First-principles data

- BNb, slab cut parallel to the (001) plane, ≈8 Å thick, Nb → Mo substitution at the outermost Nb sites: DFT-PBE avg. NN distance r<sub>NN</sub> 2.050 angstrom, height difference Δz between the highest and lowest atoms 6.101 angstrom, distance from a substituent to the closest unsubstituted atom of the slab 2.266 angstrom
- NbS<sub>3</sub>SeW (P3m1, #156), substitutional Ta impurity at the W site (Ta<sub>W</sub>), 1 out of 4: PBE+D3(BJ) (remark: doubtful) DOS near E<sub>F</sub> (about ±0.4 eV) 0.497 states/eV per atom
- HfSi<sub>8</sub>Ti<sub>2</sub>Zr (C2, #5), substitutional As impurity at the Si site (As<sub>Si</sub>) (site 4 of 6), 1 out of 24: r²SCAN+SOC DOS near E<sub>F</sub> (about ±0.4 eV) 0.285 states/eV per atom
- MgO<sub>3</sub>Zn<sub>2</sub>(001) surface (Immm, #71), slab thickness = 18.0 Å: DFT-PBEsol E<sub>surf</sub> 1.76 J/m^2
- B3 AlP: GW (G₀W₀@PBEsol) calculated bandgap energy 2.24 eV [measured: band gap = 2.45 eV (300 K)]
- TlCl (Fm-3m), neutral Cl vacancy, 32-atom cell, Cl-rich: DFT (LDA) (remark: doubtful: it includes the strain energy of another functional's geometry) formation enthalpy 3.54 eV
- A15 Mo3Pt (Pm-3n): PET-OMat-S (machine-learned potential) bulk modulus B<sub>0</sub> 247 GPa
- DyMn<sub>2</sub>Si<sub>2</sub> (I4/mmm, #139): DFT (r2SCAN) magnetic moment 1.81 Bohr magnetons per atom [measured: saturation moment per atom = 1.31 μB (ThCr2Si2 type, powder, 4.2 K, at 20 kOe, Faraday method)]
- MoS<sub>3</sub>SeV (P3m1, #156), substitutional Bi impurity at the vanadium site (Bi<sub>V</sub>), 1 out of 4: DFT (LDA) DOS near E<sub>F</sub> (about ±0.4 eV) 0.362 states/eV per atom, net spin magnetization integrated over the cell 0.002 Bohr magnetons, largest on-site spin moment 0.000 Bohr magnetons
- BrGe<sub>2</sub>N (Pmn2<sub>1</sub>, #31): optB88-vdW electron effective mass m* 0.45 mₑ
- Al<sub>3</sub>NPSb (Cm, #8): DFT (r2SCAN) enthalpy of formation -0.59 eV/atom
- Nb2InC MAX phase (P63/mmc), Cd substituting for In, 25% Cd: DFT (r2SCAN) DOS near E<sub>F</sub> (about ±0.4 eV) 0.406 states/eV per atom
- NaMnP (P4/nmm), (100) surface, 3.8 Å film: PET-OMat-S (machine-learned potential) E<sub>surf</sub> 0.87 J/m^2
- C (Fd-3m): PET-OMat-S (machine-learned potential) V/N 5.7 Å^3/atom [measured: volume = 5.67 Å³/atom (323 K, diffraction)]
- AlN<sub>5</sub>Sc<sub>4</sub> (C2/m, #12), neutral N vacancy (V<sub>N</sub>) (next to 1 Al and 5 Sc), relative to the pure elements, supercell of 30 atoms: PET-OMat-S+D3(BJ) (machine-learned potential) formation enthalpy 3.84 eV
- AsI<sub>6</sub>Sb (R3, #146): DFT-PBEsol (remark: doubtful: it includes the strain energy of another functional's geometry) mixing energy relative to SbI<sub>3</sub> and AsI<sub>3</sub> in the R-3 structure 3.476 meV/atom
- NiO (R-3m, #166), substitutional Cr impurity at the Ni site (Cr<sub>Ni</sub>), 1 out of 14: WC (remark: doubtful: the moment doesn't fit the electron count, so bands are partly filled on this k-mesh) net spin magnetization integrated over the cell 1.559 Bohr magnetons, largest on-site spin moment 2.558 Bohr magnetons
- PtSn<sub>3</sub>Te<sub>8</sub>(10-10) surface (P-3m1, #164), slab thickness = 3.7 Å: DFT-PBE DOS near E<sub>F</sub> (about ±0.2 eV) 0.247 states/eV per atom
- CdO<sub>6</sub>Sr<sub>5</sub> (Pmmm, #47): HSE06@PBE calculated largest energy gap near the Fermi level 3.570 eV, calculated energy gap between occupied and unoccupied states 3.570 eV
- 1T-SnSe2 (P-3m1), sheet, 3 layers: PBE+D3(BJ) ionization potential (IP) 5.90 eV
- Al<sub>2</sub>Ir (P4/mmm, #123), substitutional Fe impurity at the Al site (Fe<sub>Al</sub>), 1 out of 16: SevenNet-l3i5 (machine-learned potential) substitution energy 0.95 eV
- Cu<sub>7</sub>InO<sub>4</sub> (P2/m, #10), neutral Cu vacancy (V<sub>Cu</sub>) (site 2 of 4), periodic cell with 24 atoms: DFT-PBEsol calculated energy gap between occupied and unoccupied states 0.000 eV
- macedonite (O<sub>3</sub>PbTi), substitutional Cl impurity at the O site (Cl<sub>O</sub>) (next to 1 Ti), 8.33% Cl substitution: PBEsol+U calculated largest energy gap near the Fermi level 1.935 eV, calculated energy gap between occupied and unoccupied states 0.000 eV
- In2SbAs (P-4m2): DFT-PBE (remark: doubtful) G<sub>VRH</sub> 19.84 GPa, Hill-averaged Young's modulus 51.40 GPa, Poisson's ratio from the Hill-averaged bulk and shear moduli 0.295, longitudinal wave velocity of the polycrystalline aggregate 3.586 km s⁻¹, speed of sound (shear waves, polycrystal) 1.933 km s⁻¹, Debye temperature from elastic constants 199.6 K